Within DFT-PBEsol, HfTiO4 in C2/m (-0.8% biaxial strain in the (001) plane) is found to have a calculated minimum vertical band gap of 2.995 eV.
Within rVV10, KYSn2O6 in P4/mmm is found to have a calculated minimum vertical band gap of 1.862 eV.
MgHfSi2O7 in C2 was studied in DFT-PBE, where its calculated minimum vertical band gap equals 4.855 eV.
Within DFT-PBE, PbHgS₂ in R-3m, No. 166 (remark: doubtful: the gap is so narrow that the bands may be crossed or inverted) is found to have a calculated minimum vertical band gap of 0.866 eV.
Within DFT-PBE, In₂GaAlSe₆ in Cm, No. 8 is found to have a calculated minimum vertical band gap of 0.673 eV.
As measured, unstrained AgBr (phase not stated) has a smallest direct gap of 4.44 eV (4.2 K, exciton peak plus binding energy, optical absorption). Within GW (G0W0 from LDA), bromargyrite (silver(I) bromide) (biaxial ε_∥ = -0.5%, (111) plane) is found to have a calculated minimum vertical band gap of 3.910 eV.
cubic barium chloride (uniaxial strain ∥ [001]: +1.5%) was studied in DFT-PBE, where its calculated minimum vertical band gap equals 5.596 eV.
GeSiO4 in P2/c was studied in HSE06@PBE, where its calculated minimum vertical band gap equals 4.736 eV.
Sc₃Al₂N₅ in R-3m, No. 166 (shear strain of +1.5% between the [1-100] and [0001] directions) was studied in DFT-PBEsol, where its calculated minimum vertical band gap equals 1.382 eV.
Zn₅S₃Te₂ in C2, No. 5 (uniaxial strain ∥ [010]: +3%, transverse dimensions constant) was studied in DFT-PBEsol, where its calculated minimum vertical band gap equals 1.317 eV.
Within GW (G0W0 from PBEsol), SiGe in P3m1, No. 156 (pressure: 2 GPa) is found to have a calculated minimum vertical band gap of 1.529 eV.
In experiments on BaTiO3 (Pm-3m), the band gap is 3.41 eV (thermal gap from high-temperature equilibrium conductivity (above 600 C), conductivity minimum vs PO2). cubic BTO in Pm-3m, No. 221 (input space group Pmmm, No. 47) was studied in GW (G0W0 from PBE), where its calculated minimum vertical band gap equals 3.161 eV.
Al₅P₄As in Imm2, No. 44 was studied in HSE06@PBE, where its calculated minimum vertical band gap equals 2.119 eV.
Experimentally, unstrained GaS (P63/mmc) has a smallest direct gap of 2.92 eV (modulated reflectance at room temperature). GaS in P63mc (on the lattice of GaSe) was studied in rev-vdW-DF2, where its calculated minimum vertical band gap equals 0.777 eV.
Within DFT-r2SCAN, CsPbBr₂I in Amm2, No. 38 is found to have a calculated minimum vertical band gap of 1.787 eV.
Within DFT-HSE06, ScIn₂BN₄ in P3m1, No. 156 is found to have a calculated minimum vertical band gap of 1.655 eV.